compound & symmetry & case & functional & remark & result & lab value \\
\hline
chromium tantalum niobium oxide (Cr$_{2}$TaNbO$_{8}$) & Amm2, no. 38 & - & PBE+U & - & largest atomic spin magnetic moment 2.930 μB & - \\
titanium cobalt aluminum nitride (Ti$_{4}$CoAlN$_{2}$) & P$\bar{6}$m2, no. 187 & at 4.5 GPa & r2SCAN meta-GGA & - & relative volume variation -2.288 % & - \\
HgCdSTe & P3m1 & - & DFT (PBEsol) & - & mass per unit volume 6.668 g/cm3; mean distance to the closest neighbouring atom 2.614 angstrom; lattice parameter a 4.355 angstrom; unit-cell parameter c 7.166 angstrom; average Cd-site bond length (4 nearest neighbors) 2.653 angstrom & - \\
DyMn2Ge & Pnma & - & DFT (PBE) & - & lattice parameter a 7.387 angstrom; unit cell dimension b 6.938 angstrom; unit-cell parameter c 5.490 angstrom & - \\
Mg$_{2}$SSe & P3m1, no. 156 & at 6 GPa & GW (G0W0@LDA) & - & calculated E$_{gap}$ 4.4 eV & - \\
Nd-Ni-Ga compound Nd$_{3}$Ni$_{2}$Ga$_{9}$ & Immm, no. 71 & - & DFT (PBE) & - & lattice parameter a 4.259 angstrom; unit cell dimension b 9.970 angstrom; unit-cell parameter c 12.38 angstrom & - \\
Si (silicon) & I$\bar{4}$3m, no. 217 & at 2 GPa & PBE0@PBE & - & calculated E$_{gap}$ 2.5 eV & Si (diamond, Fd-3m) at ambient pressure: band gap 1.12 eV (300 K) \\
CoSc$_{3}$B$_{2}$C$_{2}$ & Imm2, no. 44 & (010) plane strained biaxially by -0.5% & DFT (PBEsol) & - & calculated E$_{gap}$ 0.0 eV & - \\
Ir-Cu compound IrCu$_{3}$ & C2/m, no. 12 & - & PET-OMat-S (machine-learned potential) & - & formation energy from the elements 0.1 eV/atom & - \\
rutile GeO2 & P42/mnm & +2% biaxial strain in the (001) plane & DFT (PBE) & doubtful & ε(0) 18 & unstrained GeO2 (P42/mnm): static permittivity 14.5 (single crystal, in the basal plane, infrared reflectance) \\
PbSi$_{2}$C$_{3}$ & P3m1, no. 156 & - & revTPSS & - & average volume per atom 13 A^3/atom & - \\
Cu-Pd-Sn compound Cu$_{2}$PdSn & P2$_{1}$/m, no. 11 & - & DFT (PBEsol) & - & D(E) averaged from about 0.2 eV below to about 0.2 eV above E$_{F}$ 0.352 states/eV per atom & - \\
Sn$_{2}$Hf$_{2}$S$_{5}$Se$_{3}$ & Pm, no. 6 & - & HSEsol & - & calculated direct gap E$_{g}$,dir 1.274 eV & - \\
indium aluminum antimonide (In$_{2}$AlSb$_{3}$) & I$\bar{4}$m2, no. 119 & (001) plane strained biaxially by +1% & HSE06@PBE & - & calculated direct gap E$_{g}$,dir 0.682 eV & - \\
zirconium vanadium ruthenium silicide (Zr$_{2}$VRu$_{3}$Si$_{3}$) & Amm2, no. 38 & (001) biaxial strain, ε$_{∥}$ = +2%, ε$_{⊥}$ = 0 & DFT (PBE) & - & D(E) averaged from about 0.2 eV below to about 0.2 eV above E$_{F}$ 0.633 states/eV per atom; DOS spin polarization near E$_{F}$ 24.41 %; largest atomic spin magnetic moment 1.061 μB & - \\
mu-Co$_{6}$Ta$_{7}$ & - & [0001], [11$\bar{2}$0] shear strain component = +1.5% & EAM (force field) & - & E$_{strained}$ − E$_{unstrained}$ 0.237 meV atom⁻¹; σ$_{shear}$ 0.348 GPa & - \\
tetragonal perovskite lead titanate & - & (001) plane strained biaxially by -2% & GW (G0W0@LDA) & - & calculated direct gap E$_{g}$,dir 4.202 eV & - \\
copper cobalt bismuth oxide (CuCo$_{2}$BiO$_{4}$) & C2/m, no. 12 & at 20 GPa & DFT (PBEsol) & - & lattice parameter a 12.39 angstrom; unit cell dimension b 2.848 angstrom; unit-cell parameter c 4.660 angstrom; mass per unit volume 9.262 g/cm3; mean distance to the closest neighbouring atom 1.914 angstrom; d$_{min}$(Cu–first shell) 2.048 angstrom & - \\
TlGaSSe & P-6m2 & - & r²SCAN+D4 & - & hole conductivity effective mass (directional harmonic mean) 0.332 m₀ & - \\
Hg$_{2}$CdSeTe$_{2}$ & P3m1, no. 156 & [1$\bar{1}$00], [11$\bar{2}$0] shear strain component = +1.8% & DFT (PBE) & - & mean distance to the closest neighbouring atom 2.789 angstrom; d$_{min}$(Hg–first shell) 2.719 angstrom; maximum distance from Hg to its first-shell neighbors 2.861 angstrom & - \\
Be-Sc compound Be$_{5}$Sc & P6/mmm, no. 191 & (0001) biaxial strain, ε$_{∥}$ = -1.5%, ε$_{⊥}$ = 0 & PET-MAD-S 1.6 (machine-learned potential) & - & E$_{strained}$ − E$_{unstrained}$ 4.032 meV atom⁻¹; average in-plane normal stress (+ tensile, − compressive) -4.279 GPa & - \\
zirconium tungsten molybdenum nitride (ZrW$_{2}$MoN$_{4}$) & P2/m, no. 10 & - & DFT (PBEsol) & - & formation energy from the elements -0.8 eV/atom & - \\
hexagonal boron nitride & - & +1.5% [0001] uniaxial strain & GW (G0W0@PBE) & - & calculated E$_{gap}$ 5.2 eV & unstrained BN (hexagonal, P63/mmc): band gap 6.4 eV (approximate) \\
Sb2Sr2CaFe2O8 & I4/mmm & - & LDA+U & - & D(E) averaged from about 0.4 eV below to about 0.4 eV above E$_{F}$ 0.252 states/eV per atom; DOS spin polarization near E$_{F}$ -50.01 %; largest atomic spin magnetic moment 3.516 μB & - \\
Fe-Co-Ni compound Fe$_{2}$Co$_{3}$Ni$_{3}$ & P$\bar{4}$m2, no. 115 & - & DFT (PBEsol) & - & average volume per atom 11 A^3/atom & - \\
potassium copper chromium sulfide (K$_{4}$CuCrS$_{4}$) & I222, no. 23 & (001) plane strained biaxially by +2% & DFT (PBEsol) & - & magnetization M 0.3 μ_B/atom & - \\
tungsten molybdenum oxide (W$_{3}$MoO$_{12}$) & Amm2, no. 38 & -1.2% [010] uniaxial strain & r2SCAN meta-GGA & - & lattice parameter a 5.343 angstrom; unit cell dimension b 10.49 angstrom; unit-cell parameter c 7.988 angstrom; mass per unit volume 6.225 g/cm3; mean distance to the closest neighbouring atom 1.817 angstrom; d$_{min}$(O–first shell) 1.718 angstrom & - \\
Li2CdZnF6 & R3 & -0.5% biaxial strain in the (11-20) plane & DFT (PBEsol) & - & E$_{strained}$ − E$_{unstrained}$ 0.203 meV atom⁻¹; average in-plane normal stress (+ tensile, − compressive) -0.457 GPa & - \\
titanium chromium nitride (TiCrN$_{2}$) & P4/mmm, no. 123 & - & revTPSS & - & D(E) averaged from about 0.2 eV below to about 0.2 eV above E$_{F}$ 0.310 states/eV per atom; mean magnitude of the group velocity on the Fermi surface 5.804 10⁵ m/s; DOS spin polarization near E$_{F}$ -24.29 %; largest atomic spin magnetic moment 2.426 μB & - \\
SrFeO2 & P4/mmm & spins alternating (110) planes & DFT-LDA & - & average volume per atom 12 A^3/atom & SrFeO2 (P4/mmm): volume 13.84 Å³/atom (diffraction) \\
antifluorite magnesium stannide & - & - & r²SCAN0 & - & calculated E$_{gap}$ 0.0 eV & band gap 0.21 eV (antifluorite, 298 K) \\
HfZr3CN3 & R3m & +1% uniaxial strain along [1-100] & r2SCAN meta-GGA & - & average volume per atom 12 A^3/atom & - \\